First-principles data

| Crystal | Space group | System | Theory | Remark | Result | observed |
|---|---|---|---|---|---|---|
| L12-ordered Fe3Pt | - | - | r2SCAN | - | electronic DOS in a window of about ±0.4 eV centered on the Fermi energy 0.788 states/eV per atom; near-EF spin polarization -76.55 %; largest local magnetic moment (spin contribution) 3.143 μB | ordered moment 2.7 μB (for Fe) |
| BaAg2BiP | #129 | Mg dopant on an Ag site (4-fold site), 1-in-16 replacement | r2SCAN | - | length of lattice vector a 4.695 Å; cell parameter along the c axis 11.51 Å; average of the 4 shortest interatomic distances from the doping site 2.655 Å; volume change per atom 0.260 % | - |
| La2Ir4ZnGe3 | #115 | Ga dopant on a Zn site, 1-in-4 replacement | PBEsol | - | electronic DOS in a window of about ±0.4 eV centered on the Fermi energy 0.548 states/eV per atom | - |
| Ti3MoCo2 | #123 | - | N12 | - | cell volume per atom 13.6 Å^3/atom | - |
| Sb2Se3 | #12 | - | BEEF-vdW | - | cell volume per atom 29.9 Å^3/atom | Sb2Se3 (Pnma): volume 26.92 Å³/atom (diffraction) |
| ScZr4Se8 | #166 | neutral C interstitial defect, 26-atom supercell, referenced to the pure elements | r2SCAN+SOC | doubtful: it includes the strain energy of another functional's geometry | energy of formation 2.17 eV | - |
| Ga3Al2P5 | #5 | Sn dopant on a P site (site 3 of 3), 1-in-15 replacement | PET-MAD-S 1.6 (machine-learned potential) | - | ΔE_sub 2.71 eV | - |
| Hg2ZnSeTe2(010) surface | #8 | film thickness 8.8 Å | MS1 | - | ionization potential (IP) 5.23 eV | - |
| Cu2AsSe2S | Cmc21 | - | r2SCAN | - | length of lattice vector a 11.19 Å; b lattice parameter 7.487 Å; cell parameter along the c axis 6.306 Å; mass density 4.928 g/cc; ⟨dNN⟩ 2.278 Å; smallest interatomic separation 2.228 Å | - |
| HfMoGe(001) surface | #62 | film thickness 4.1 Å | HSE06 | - | electronic DOS in a window of about ±0.2 eV centered on the Fermi energy 0.681 states/eV per atom | - |
| CaCoGa4 | #51 | neutral vacancy on the Ca sublattice, simulation box of 24 atoms | HSE06 | - | electronic DOS in a window of about ±0.4 eV centered on the Fermi energy 0.334 states/eV per atom | - |
| Ta8Au(001) surface | #139 | film thickness 3.4 Å | PBEsol | - | work function φ 3.98 eV | - |
| LaYbS3 | Cmcm | - | PBEsol | - | bulk modulus 82 GPa | - |
| CaAl4 | #139 | La dopant on a Ca site, 1-in-9 replacement | r2SCAN | - | electronic DOS in a window of about ±0.4 eV centered on the Fermi energy 0.321 states/eV per atom | - |
| ZrTiTe3(100) surface | #11 | film thickness 13.5 Å | PBEsol | - | electronic DOS in a window of about ±0.2 eV centered on the Fermi energy 0.788 states/eV per atom | - |
| CuNi5Sb2 | #139 | - | r2SCAN | - | electronic DOS in a window of about ±0.4 eV centered on the Fermi energy 0.742 states/eV per atom; ΔH_mix relative to Ni3Sb (Pm-3m) and Cu3Sb (Pm-3m) 10.49 meV per atom | - |
| Sc2ZnAl2 | #127 | Ga dopant on an Al site, 1-in-16 replacement | OFR2 | doubtful: it includes the strain energy of another functional's geometry | ΔE_sub -0.40 eV | - |
| MgZn4S3Te2(11-20) surface | #160 | film thickness 6.0 Å | HSE06 | - | computed VBM–CBM gap 3.10 eV | - |
| chalcopyrite ZnSnAs2 | I-42d | Mn substituting for Sn, 1 in 10 | HSE06 | - | cell spin magnetic moment 3 μB; largest local magnetic moment (spin contribution) 3.935 μB | - |
| Sc2InN3 | #59 | - | BEEF-vdW | doubtful: it includes the strain energy of another functional's geometry | heat of formation -1.11 eV/atom | - |
| Sr4CaCdN2Bi2 | #123 | - | r2SCAN | - | C44 44.72 GPa; Hill-averaged Poisson ratio 0.196; longitudinal acoustic velocity (polycrystalline average) 4.204 km s⁻¹; vt (polycrystal) 2.586 km s⁻¹; elastic-constant Debye temperature TD 285.9 K | - |
| Sr2IrGaO6 | #12 | neutral O self-interstitial, 30-atom supercell, referenced to the pure elements | PBEsol | doubtful | energy of formation 1.56 eV | - |
| tetragonal Cu2CdGeSe4 | - | As dopant on a Ge site, 1-in-5 replacement | r2SCAN | - | length of lattice vector a 5.779 Å; cell parameter along the c axis 11.15 Å; average of the 4 shortest interatomic distances from the doping site 2.523 Å; volume change per atom 0.787 % | - |
| HfZr3GaSi | #5 | - | r2SCAN | - | bulk modulus 124 GPa | - |